{"compound": "hexagonal Ni₂In", "system": "external pressure of 4 GPa", "method": "TPSS", "electronic density of states near the Fermi level (within about 0.2 eV) [states/eV per atom]": 0.665}
{"compound": "fcc ruthenium metal", "method": "r2SCAN", "C44 [GPa]": 268.6, "polycrystalline Poisson's ratio ν (Hill average)": 0.247, "longitudinal wave velocity of the polycrystalline aggregate [km s⁻¹]": 6.997, "polycrystalline shear wave velocity [km s⁻¹]": 4.056, "Debye temperature from elastic constants [K]": 562.0, "observed": "Ru (P63/mmc): longitudinal speed of sound = 6.78 km/s (single crystal, 295 K), transverse speed of sound = 3668 m/s, or 3.668 km/s (polycrystal, 293 K), Debye temperature = 600 K (0 K); Ru (hcp, P63/mmc): Poisson's ratio = 0.25 (298 K, annealed)"}